Calculated properties

Formula & Symmetry & Case & Theory & Remark & Volume [Å³/atom] & lab value \\
\hline
trigonal B1 P2 Sc1 & #164 & - & GGA-PBEsol & - & 14.7 & - \\
hexagonal Ba3 Bi1 N1 & #194 & - & GGA-PBE & - & 35.5 & - \\
MoTiC2 & P-6m2 & - & GGA-PBE & - & 12.0 & - \\
rhombohedral ordered BeIr$_2$Ga$_{0.5}$Al$_{0.5}$ & #166 & +1.6% biaxial strain in the (0001) plane & r²SCAN & - & 12.6 & - \\
YAl4BN6 & P3m1 & at 6 GPa & GGA-PBE & - & 10.7 & - \\
orthorhombic Mo1 Nb1 Si6 W1 & #42 & - & MACE-MPA-0 (machine-learned potential) & - & 13.8 & - \\
tetragonal ordered Mg$_{0.5}$Cd$_{0.5}$Te & #122 & - & DFT-LDA & - & 32.4 & - \\
WTa3N2 & Imm2 & - & GGA-PBE & - & 13.0 & - \\
orthorhombic Li2 Sc1 Ta1 & #25 & - & vdW-DF2 & - & 19.7 & - \\
orthorhombic ordered Hf$_{0.5}$Ti$_{0.5}$NbO$_4$ & #35 & +3% uniaxial strain along [001] & MACE-MPA-0 (machine-learned potential) & - & 12.1 & - \\
sulvanite-type Cu3TaSe4 & P-43m & +2.4% uniaxial strain along [111] & r²SCAN & - & 23.0 & - \\
rhombohedral Ag1 Au3 O2 & #166 & - & TPSS & - & 17.9 & - \\
hexagonal Ag1 Zn3 & #187 & +2.4% biaxial strain in the (0001) plane & optB88-vdW & - & 16.4 & - \\
trigonal Be1 Ni1 O2 & #156 & - & GGA-PBE & - & 8.7 & - \\
orthorhombic As1 Br1 Pb1 Sr1 & #25 & - & PET-MAD-S 1.6+D3(BJ) (machine-learned potential) & - & 42.8 & - \\
tetragonal WO$_3$ & #129 & -1% biaxial strain in the (110) plane & GGA-PBE & - & 14.0 & unstrained WO3 (P4/nmm): volume 13.83 Å³/atom (diffraction) \\
tetragonal Ge2 Ir1 Ni1 Pd2 & #115 & -0.8% uniaxial strain along [001] & GGA-PBE & - & 14.9 & - \\
rock-salt YS & #225 & at 6 GPa & GGA-PBEsol & - & 19.3 & YS (Fm-3m) at ambient pressure: volume 20.65 Å³/atom (diffraction) \\
Zr2Ti2VN5 & R-3m & -0.8% biaxial strain in the (0001) plane & SevenNet-0 (machine-learned potential) & - & 10.6 & - \\
HfVN2 & P-6m2 & - & r²SCAN & - & 12.0 & - \\
CrTi6C4Ge & P-6m2 & - & GGA-PBE & - & 12.3 & - \\
tetragonal Si2 Sn1 & #139 & - & r²SCAN & - & 19.7 & - \\
W4SSe7 & P3m1 & -1.2% biaxial strain in the (0001) plane & GFN1-xTB (tight binding) & - & 18.2 & - \\
wurtzite SiGe & P63mc & +2.4% biaxial strain in the (11-20) plane & DFT-LDA & - & 21.6 & - \\
tetragonal ordered Sc$_{0.6}$In$_{0.4}$N & #139 & - & RPBE & - & 12.4 & - \\
tetragonal Cu1 Ni1 Ru1 & #107 & - & GGA-PBE & - & 12.3 & - \\
tetragonal ordered SrTi$_{0.5}$Zr$_{0.5}$O$_3$ & #123 & - & r²SCAN & - & 13.1 & - \\
YMoSi & P4/nmm & - & SevenNet-0 (machine-learned potential) & - & 19.6 & - \\
monoclinic ordered MoS$_{1.25}$Se$_{0.75}$ & #6 & +0.8% biaxial strain in the (001) plane & PET-MAD-S 1.6+D3(BJ) (machine-learned potential) & - & 19.2 & - \\
tetragonal Se2 Zr1 & #137 & at 2 GPa & MS2 & - & 23.3 & - \\
hexagonal Cs1 Li1 O4 S1 & #173 & - & MACE-MPA-0 (machine-learned potential) & - & 17.1 & Cs1 Li1 O4 S1 (Pnma): volume 16.25 Å³/atom (diffraction) \\
Ag2PtO2 & R-3m & - & GGA-PBE & doubtful & 16.0 & - \\